Simulation summary

Within DFT-PBE, ordered K₀.₂₅Li₀.₇₅I in Pm3̄m is found to have a bulk elastic modulus of 16 GPa. Within DFT-PBEsol, MgZn₂S₂Te in P3m1 is found to have a bulk elastic modulus of 59 GPa. Li2PdSb in F-43m was studied in DFT-PBEsol, where its bulk elastic modulus equals 76 GPa. Within DFT-PBEsol, BaMg₂Sb₂ in P3̄m1 (lattice fixed to that of BaMg₂Bi₂) is found to have a bulk elastic modulus of 32 GPa. CoCuAl₂ in Fm3̄m was studied in PET-OMAD-S (machine-learned potential), where its bulk elastic modulus equals 154 GPa. Within DFT-PBEsol, LiZnN in F4̄3m is found to have a bulk elastic modulus of 126 GPa. YCd in Pm-3m was studied in PET-OMAD-S (machine-learned potential), where its bulk elastic modulus equals 58 GPa. YGaN₂ in P3m1 ((0001)-plane biaxial strain: -2%) was studied in DFT-PBEsol, where its bulk elastic modulus equals 139 GPa. Ga₂AlN₃ in I4̄m2 was studied in DFT-PBEsol, where its bulk elastic modulus equals 193 GPa. rock salt ZrC in Fm3̄m (at p = 12 GPa) was studied in PET-OMAD-S (machine-learned potential), where its bulk elastic modulus equals 258 GPa. Measurements on ZrC (Fm-3m) at ambient pressure find a bulk modulus of 206 GPa (298 K). Within DFT-PBE, Zn₃STe₂ in I4̄m2 is found to have a bulk elastic modulus of 50 GPa. NiCuAl in I4mm was studied in PET-OMat-S (machine-learned potential), where its bulk elastic modulus equals 149 GPa. δ-WN in P-6m2 was studied in PET-OMAD-S (machine-learned potential), where its bulk elastic modulus equals 361 GPa. As measured, it has a bulk modulus of 383 GPa. Within DFT-PBEsol, TiTaAg₂ in P6̄m2 is found to have a bulk elastic modulus of 145 GPa. HfW3Al2C2 in P3m1 was studied in PET-OMat-S (machine-learned potential), where its bulk elastic modulus equals 188 GPa. TiHfCP in P4/mmm was studied in SevenNet-0 (machine-learned potential), where its bulk elastic modulus equals 193 GPa. Within DFT-PBEsol, HfTi₂C₃ in P3̄m1 is found to have a bulk elastic modulus of 258 GPa. Within DFT-PBEsol, CaCo₂Ge₂ in I4/mmm is found to have a bulk elastic modulus of 109 GPa. Within DFT-PBEsol, w-BN in P63mc (at 8 GPa) is found to have a bulk elastic modulus of 416 GPa. As measured, BN (wurtzite, P63mc) at ambient pressure has a bulk modulus of 400 GPa (300 K). NbRu₂Al in P4/mmm was studied in DFT-PBEsol, where its bulk elastic modulus equals 241 GPa. ordered K₂Te₀.₂₅Se₀.₇₅ in Pm3̄m was studied in DFT-PBEsol, where its bulk elastic modulus equals 16 GPa. CuBaAs in P6̄m2 was studied in DFT-PBEsol, where its bulk elastic modulus equals 59 GPa. Within DFT-PBEsol, B₂AsSb in R3m (-3% [0001] uniaxial strain) is found to have a bulk elastic modulus of 130 GPa. Within PET-OMAD-S (machine-learned potential), akimotoite (MgSiO3) in R-3 is found to have a bulk elastic modulus of 197 GPa. As measured, it has a bulk modulus of 212 GPa (ilmenite, adiabatic).